Formula, Symmetry, System, Method, Remark, Result, measured
Heusler ScAg₂In, -, "neutral indium on the silver site (In_Ag), 64-atom cell", WC, doubtful, density of states within about 0.4 eV of the Fermi level 0.421 states/eV per atom, -
Sr-Rh-Au-Ga compound SrRhAuGa₂, Cmme, "cobalt dopant on a rhodium site (Co_Rh), 1 in 6", DFT-r2SCAN, -, lattice constant a 6.185 Å; lattice constant b 6.201 Å; lattice constant c 10.44 Å; mean distance from the doped site to its 4 nearest neighbours 2.400 Å; change in volume per atom -0.632 %, -
Li2RhGa, F-43m, "neutral Li vacancy (next to 4 Ga and 4 Li), 32-atom cell, from the pure elements", SCAN+rVV10, doubtful: the cell isn't fully relaxed, formation energy 1.26 eV, -
Ni-Pd-Cu-Ag compound Ni₇PdCu₂Ag₂, P1, -, DFT-PBEsol, -, formation energy 0.14 eV per atom, -
Nb3Au2, I4/mmm, "Ir substituting for Au, 25% Ir", DFT-HSE06, -, density of states within about 0.4 eV of the Fermi level 0.554 states/eV per atom, -
BaLaCuO₄ (barium lanthanum copper oxide), I4mm, "zinc dopant on a copper site (Zn_Cu), 1 in 5", PET-OMat-S (machine-learned potential), -, substitution energy -1.16 eV, -
Ag-Al compound AgAl₇, R-3m, -, vdW-DF2, -, density of states within about 0.4 eV of the Fermi level 0.356 states/eV per atom, -
La₆AlTe₂ (lanthanum aluminum telluride), P-62m, "(10-10) slab, 7.5 Å film", DFT-PBEsol, -, density of states within about 0.2 eV of the Fermi level 1.522 states/eV per atom, -
SrTeO₄, C2/c, "(001) slab, 4.1 Å film", N12, -, calculated smallest direct gap 2.042 eV, -
K4OBr2, I4/mmm, -, SevenNet-0 (machine-learned potential), -, volume 33.0 Å³ per atom, volume = 31.25 Å³/atom (diffraction)
PtPd₃Al₃Si (platinum palladium aluminum silicide), R3, "nickel dopant on a platinum site (Ni_Pt), 1 in 4", DFT-PBEsol, -, substitution energy 0.80 eV, -
ordered Ge₂.₅Si₄.₅C, Cm, "gallium dopant on a silicon site (Ga_Si) (site 6 of 9), 1 in 27", DFT-PBEsol, -, substitution energy 0.72 eV, -
TaVSi (tantalum vanadium silicide), Pnma, "(001) slab, 11.8 Å film", DFT-HSE06, -, density of states within about 0.2 eV of the Fermi level 0.439 states/eV per atom, -
ZrTiSnS6, -, sheet, DFT (LDA), doubtful, ionization energy 6.55 eV, -
PtNi6Zn2, C2/m, "(100) surface, 11.3 Å film", DFT-HSE06, doubtful: it includes the strain energy of another functional's geometry, surface energy 1.19 J/m², -
Mg3ZnAl3, P63/m, "(10-11) surface, 7.7 Å film", AM05, -, work function 3.56 eV, -
Ga2SeTe2, Cc, -, DFT-HSE06, -, calculated band gap 2.03 eV, "Ga2SeTe2 (defect zincblende with ordered vacancy planes, F-43m): band gap = 1.22 eV (optical transmission and reflectance)"
La₃GeS₂, P-3m1, "(11-20) slab, 10.6 Å film", DFT-HSE06, doubtful: it includes the strain energy of another functional's geometry, surface energy 1.04 J/m², -
GeTe, -, two-dimensional (2D) nanosheet, DFT-r2SCAN, -, ionization energy 4.84 eV, -
NbGe (niobium germanide), -, "(001)-cut slab, about 10 Å thick, with Ta for the outermost Nb", DFT-PBEsol, -, mean distance to the nearest neighbour 2.628 Å; height between the outermost atoms 8.581 Å; distance from a replaced site to the nearest atom of the rest of the film 2.600 Å, -
Ti-Ir compound TiIr₂, C2/m, "iron dopant on an iridium site (Fe_Ir) (next to 7 Ir and 5 Ti), 1 in 24", r²SCAN+rVV10, -, density of states within about 0.4 eV of the Fermi level 0.575 states/eV per atom; spin polarisation near the Fermi level -1.97 %; net spin moment of the cell 1.979 μB; largest spin moment on one atom 2.704 μB, -
Pd4GaAl3, R3, "neutral Ga vacancy, 32-atom cell", DFT-PBEsol, -, density of states within about 0.4 eV of the Fermi level 0.357 states/eV per atom, -
NaNb3O8, Ibam, "Ti substituting for Nb (8-fold site), 1 in 6", DFT (LDA), doubtful, net spin moment of the cell 0.278 μB; largest spin moment on one atom 0.021 μB, -
Nb-Pt compound NbPt₃, I4/mmm, "neutral interstitial boron (Bᵢ), 36-atom cell, Pt-rich", BEEF-vdW, doubtful: it includes the strain energy of another functional's geometry, formation energy 1.55 eV, -
NbMoN (niobium molybdenum nitride), P4/nmm, "neutral missing niobium atom (v_Nb), 24-atom cell", DFT-PBEsol, -, density of states within about 0.4 eV of the Fermi level 0.428 states/eV per atom, -
CaY3Si8, P-4m2, -, DFT-r2SCAN, -, density of states within about 0.4 eV of the Fermi level 0.327 states/eV per atom, -
SrNiGe₂ (strontium nickel germanide), Cmcm, "(001) slab, 4.2 Å film", N12, -, work function 2.92 eV, -
Fr₂MgS₂ (francium magnesium sulfide), Ibam, -, DFT-HSE06, -, calculated widest gap near the Fermi level 3.141 eV; calculated gap between filled and empty levels 3.141 eV, -
Cr-Mn-Pd compound Cr₂MnPd₉, P4/mmm, "copper dopant on a palladium site (Cu_Pd) (site 3 of 4), 1 in 36", EV93, -, density of states within about 0.4 eV of the Fermi level 1.206 states/eV per atom; spin polarisation near the Fermi level 38.65 %; largest spin moment on one atom 3.997 μB, -
YNi₆Ge₆ (yttrium nickel germanide), P6/mmm, "(10-11) slab, 3.8 Å film", DFT-PBEsol, -, surface energy 1.51 J/m², -
La4YGa5, P4/mmm, "(101) surface, 3.6 Å film", DFT-HSE06, -, density of states within about 0.2 eV of the Fermi level 1.013 states/eV per atom, -
Pt-Au-Ag compound PtAu₄Ag, Cmmm, "neutral gold on the silver site (Au_Ag), 36-atom cell, from the pure elements", DFT-HSE06, doubtful: it includes the strain energy of another functional's geometry, formation energy 0.16 eV, -